RuB4 [Pnnm], +2.4% [100] uniaxial strain
functional: DFT (PBE)
lattice constant a: 4.871 Å
lattice constant b: 5.519 Å
lattice constant c: 3.090 Å
density: 5.770 g/cm³
mean distance to the nearest neighbour: 1.811 Å
shortest distance from B to its first shell of neighbours: 1.735 Å

Li2PdIn [F-43m]
functional: RPBE
volume: 17.3 Å³/atom

Mg3ZnO4 [R-3m]
functional: rigid-ion Morse (force field)
volume: 9.4 Å³/atom

SnSi2O6 [C222], at 5 GPa
functional: DFT (PBE)
remark: doubtful
hole mass (harmonic mean over directions): 1.720 m_e

Mg5SeTe4 [R3m]
functional: TPSS
calculated smallest direct gap: 2.289 eV

GeSi7 [Amm2], +1% uniaxial strain along [001]
functional: Tersoff (force field)
volume: 20.4 Å³/atom

FeRu [Pm-3m]
functional: DFT (PBEsol)
density of states within about 0.2 eV of the Fermi level: 1.300 states/eV per atom
mean Fermi velocity: 3.932 10⁵ m/s
spin polarisation near the Fermi level: -22.12 %
shear modulus (Hill average): 104.3 GPa
Young's modulus (Hill average): 274.6 GPa
elastic constant C11: 314.4 GPa

delafossite CuInO2 [R-3m], +1% biaxial strain in the (10-10) plane, other dimensions held
functional: PET-OMat-S (machine-learned potential)
remark: without LO-TO splitting
highest zone-center phonon: 604 cm-1
observed: unstrained CuInO2 (3-layer polytype, R-3m): highest zone-centre phonon = 678 cm⁻¹ (powder, Raman)

Mo4SeTe7 [Pm]
functional: rev-vdW-DF2
shortest distance from Mo to its first shell of neighbours: 2.555 Å
longest distance from Mo to its first shell of neighbours: 2.741 Å

HfSi7C8 [Pm]
functional: DFT (PBEsol)
static dielectric constant: 12.6

IrO2 [Pa-3]
functional: SevenNet-l3i5 (machine-learned potential)
shear modulus (Hill average): 105.0 GPa
Young's modulus (Hill average): 281.3 GPa
elastic constant C11: 425.3 GPa
elastic constant C12: 224.3 GPa
elastic constant C44: 108.2 GPa
Poisson's ratio (Hill average): 0.339

2H-AlN
functional: DFT (PBE)
lowest optical phonon at the zone centre (negative if imaginary): 235.8 cm⁻¹
mean electronic relative permittivity: 4.561
long-wavelength refractive index (mean over directions): 2.136
birefringence (extraordinary less ordinary index): 0.051
observed: electronic permittivity = 4.6, refractive index = 2.15 (at 413.3 nm)

NiAu [C2/m]
functional: EAM (force field)
volume: 14.0 Å³/atom

W3GaC [Pm-3m]
functional: DFT (PBEsol)
volume: 14.0 Å³/atom

TaNbP2 [Pc], (001) biaxial strain, ε∥ = +1.5%, ε⊥ = 0
functional: DFT (PBEsol)
mean distance to the nearest neighbour: 2.535 Å
shortest distance from Nb to its first shell of neighbours: 2.534 Å
longest distance from Nb to its first shell of neighbours: 2.556 Å

ZrW2MoN4 [P2/m], +1.6% uniaxial strain along [100], other dimensions held
functional: SevenNet-0 (machine-learned potential)
energy relative to the unstrained cell: 4.435 meV/atom
uniaxial stress, positive in tension: 8.122 GPa